Computed values

At the rVV10 level, copper-site gallium in Sn3CuO4 [P4mm, No. 99] (substitution level 1/4) shows a DOS within ~0.4 eV of E_F of 0.123 states/eV per atom. At the DFT-r2SCAN level, iron-site zinc in L12 Pd3Fe (substitution level 1/8) shows a DOS within ~0.4 eV of E_F of 0.728 states/eV per atom, a spin polarisation near the Fermi level of -37.27 %, a net spin magnetization integrated over the cell of 31.13 Bohr magnetons and a maximum local spin moment of 3.503 Bohr magnetons. At the DFT-PBEsol level, Co3Al2GeO8 [Imm2, No. 44] (remark: doubtful) shows a DOS within ~0.4 eV of E_F of 0.429 states/eV per atom and a spin polarisation near the Fermi level of -4.65 %. At the DFT-r2SCAN level, nitrogen-site phosphorus in Ti3CN2 [P-3m1, No. 164] (25% P substitution) shows a DOS within ~0.4 eV of E_F of 0.384 states/eV per atom. At the DFT-PBEsol level, thorium-site strontium in YTh3 [Pm-3m, No. 221] (substitution level 1/24) shows a DOS within ~0.4 eV of E_F of 1.566 states/eV per atom. At the DFT-r2SCAN level, B2 ScAg [Pm-3m, No. 221] shows a DOS within ~0.4 eV of E_F of 0.842 states/eV per atom. According to DFT (LDA), FeRu3Zn2Ge2 [I4mm] has a DOS within ~0.4 eV of E_F of 0.827 states/eV per atom, a spin polarisation near the Fermi level of -46.07 % and a maximum local spin moment of 2.055 Bohr magnetons. At the DFT-PBE level, titanium-site niobium in TiVO4 [Cmmm, No. 65] (substitution level 1/4) shows a DOS within ~0.4 eV of E_F of 0.445 states/eV per atom, a spin polarisation near the Fermi level of 94.08 %, a net spin magnetization integrated over the cell of 4.999 Bohr magnetons and a maximum local spin moment of 1.163 Bohr magnetons. According to PBE+D3(BJ), a neutral antimony-on-gold antisite (next to 9 Au and 3 Sb) in Au5Sb [R32, No. 155] (calculated in a cell of 24 atoms) (remark: doubtful) has a DOS within ~0.4 eV of E_F of 0.319 states/eV per atom. Experimentally, LaFeO3 (orthorhombic perovskite, Pnma) has an ordered moment of 4.6 μB (for Fe). At the DFT-PBE level, cubic perovskite LaFeO3 shows a DOS within ~0.4 eV of E_F of 0.498 states/eV per atom, a spin polarisation near the Fermi level of -59.07 % and a maximum local spin moment of 2.701 Bohr magnetons. At the DFT-r2SCAN level, Nb2CAs MAX phase [P6_3/mmc, No. 194] shows a DOS within ~0.4 eV of E_F of 0.340 states/eV per atom. At the DFT (LDA) level, Li2Ca [Fd-3m, No. 227] shows a DOS within ~0.4 eV of E_F of 0.796 states/eV per atom. According to LDA (VWN), HfZr5N6 [C2/m] has a DOS within ~0.4 eV of E_F of 0.318 states/eV per atom. At the DFT (LDA) level, IrPtNi2Si4 [Pm, No. 6] shows a DOS within ~0.4 eV of E_F of 0.264 states/eV per atom. According to MS2, O substituting for N (next to 6 Hf) in Hf3ZrC2N2 [Pmm2] (12.5% O) has a DOS within ~0.4 eV of E_F of 0.225 states/eV per atom. According to DFT-PBE, Pb substituting for Ga in PtGa2 [I4/mmm] (under -0.8% of biaxial strain in the (001) plane, 1 in 16) has a DOS within ~0.4 eV of E_F of 0.401 states/eV per atom.